Computed values

According to PET-OMat-S (machine-learned potential), an As4 Nb1 V1(0 1 0) slab (space group Cm, monoclinic) (10.1 Å thin film) has a surface energy of 1.36 J/m².
According to SevenNet-l3i5 (machine-learned potential), Br5 Cs2 I1 Pb1 Sn1 (space group Pmmm, orthorhombic) has a formation energy of -1.31 eV per atom.
At the SevenNet-l3i5 (machine-learned potential) level, Cu2GaInO4 (space group P-3m1) shows a formation energy of -1.20 eV per atom.
At the r2SCAN+rVV10 level, Zn_Al in Al2 Th1 (space group Fd-3m, cubic) (1 out of 16) shows a substitution energy of 0.30 eV.
At the DFT-LDA level, a free-standing 2D crystal of ordered SnS1.25Se0.75 (space group P3m1, trigonal) (1L nanosheet) (remark: doubtful: it includes the strain energy of another functional's geometry) shows a formation energy of -0.39 eV per atom.
At the DFT (PBE) level, the (100) surface of LaSbTe (space group P4/nmm) (11.1 Å film) shows a work function of 4.36 eV.
At the DFT (PBE) level, the (100) surface of AuInAsCl (space group Pmn21) (6.1 Å film) shows an ionization potential of 6.41 eV.
At the DFT (PBE) level, an ordered Ga0.5Al0.5Sb(0 1 0) slab (space group Cm, monoclinic) (5.6 Å thin film) shows a density of states within about 0.2 eV of the Fermi level of 0.354 states/eV per atom.
According to DFT (PBEsol), a free-standing 2D crystal of Mo2 S3 Se3 W1 (remark: doubtful) has an ionization potential of 5.67 eV.
At the PW91 level, a (111) film of Fe3Pt (about 9 Å thick, with Cu for the outermost Fe) shows a net magnetic moment of 1.18 μB per atom.
At the rSCAN level, an yttrium oxide(0 1 0) slab (space group Pbcn, orthorhombic) (8.7 Å thin film) shows an electron affinity of 2.48 eV. When Y2O3 (Ia-3) is measured, the electron affinity is 1.84 eV.
According to DFT (PBE), a slab cut parallel to the (111) plane of Ag3 In1 (approx. thickness 10 Å, Cd instead of the outermost Ag) has a density of states within about 0.2 eV of the Fermi level of 0.266 states/eV per atom.
At the DFT (PBE) level, Mo_Nb in A15 niobium-germanium (1 out of 24) (remark: doubtful) shows a density of states within about 0.4 eV of the Fermi level of 0.984 states/eV per atom.
According to DFT-LDA, As substituting for Si (next to 4 Pd, 2 Pt and 2 Si) in PtPdSi2 (space group Pmc21) (under +2.4% of biaxial strain in the (010) plane (on the ordered crystal's own axes), 25% As) has a density of states within about 0.4 eV of the Fermi level of 0.315 states/eV per atom.
At the DFT-LDA level, an Al3 As2 Ga2 P3(1 0 0) slab (space group Imm2, orthorhombic) (5.9 Å thin film) shows an ionization potential of 5.54 eV.
According to DFT (PBEsol), CoPt3Pd8Ni4 (space group R3m) has a volume of 13.5 Å³ per atom.
According to DFT (PBEsol), Ta3Nb3S4O4 (space group Pm) has a theoretical band gap of 0.00 eV.
At the HSE06@PBE level, vacancy-ordered double perovskite cesium hexabromoplatinate shows a theoretical smallest direct gap of 2.406 eV. Measurements on Cs2PtBr6 (Fm-3m) find an optical gap of 1.88 eV (powder).
At the DFT (PBE) level, neutral V_Sb (3-fold site) in a sheet of antimony selenide (supercell of 30 atoms, under selenium-rich conditions) shows a formation energy of 1.49 eV.
According to DFT (r2SCAN), Ga2 In1 O6 Sc1 (space group R3, rhombohedral) has an energy of mixing from ScIn3O6 and ScGa3O6 in the R3 structure of 9.521 meV/atom.
At the SevenNet-0+D3(BJ) (machine-learned potential) level, a free-standing 2D crystal of As2 Pb1 Si1 (space group R3m, rhombohedral) (2-layer) shows a cleavage energy of 0.37 J/m².
According to AM05, C3 Mo3 N1 Ti1 (space group P3m1, trigonal) (remark: doubtful: it includes the strain energy of another functional's geometry) has an energy of mixing from TiMo3N4 and TiMo3C4 in the P-6m2 structure of 11.87 meV/atom.
At the DFT (PBE) level, neutral Y_i in La1 Nb2 O8 Y1 (space group C2, monoclinic) (supercell size: 24 atoms, reference: pure elements) (remark: doubtful: it includes the strain energy of another functional's geometry) shows a formation energy of 2.92 eV.
At the HSE06@PBE level, a free-standing 2D crystal of stibnite antimony trisulfide (space group Pnma, orthorhombic) (2-layer) shows a theoretical smallest direct gap of 2.113 eV. In the lab, bulk Sb2S3 (Pnma) shows a smallest direct gap of 1.72 eV (single crystal, optical absorption).
At the DFT (PBE) level, CuPt-ordered InGaP2 (space group R3m) (under +1.5% of biaxial strain in the (0001) plane ({111} on the underlying cubic axes)) shows a lattice constant a of 4.114 Å and a lattice constant c of 19.79 Å.
At the DFT-LDA level, a slab cut parallel to the (111) plane of palladium (thickness: approx. 11 Å) shows a density of states within about 0.2 eV of the Fermi level of 2.209 states/eV per atom.
According to DFT (PBE), the (110) surface of zinc-blende AlAs (space group F-43m) (4.1 Å film) has a surface energy of 0.57 J/m².
According to DFT (PBEsol), a neutral Cl vacancy in RbNiCl3 (space group P63/mmc) (30-atom cell) has a net spin moment of the cell of 11 μB and a largest spin moment on one atom of 1.430 μB.
At the DFT (r2SCAN) level, rock-salt PbTe (space group Fm-3m) shows a theoretical band gap of 1.01 eV. When it is measured, the band gap is 0.31 eV (cubic, 298 K).
At the DFT (PBEsol) level, Ga substituting for Si in CaAl2Si2 (space group P-3m1) (8.33% Ga) (remark: doubtful) shows a mean distance from the doped site to its 4 nearest neighbours of 2.570 Å.
According to DFT (r2SCAN), the (110) surface of Ta2Nb3CN4 (space group I4/mmm) (6.6 Å film) has a density of states within about 0.2 eV of the Fermi level of 0.558 states/eV per atom.
According to DFT (PBE), neutral V_W in Ir1 O5 W1 (space group Amm2, orthorhombic) (supercell of 28 atoms) has a density of states within about 0.4 eV of the Fermi level of 0.473 states/eV per atom.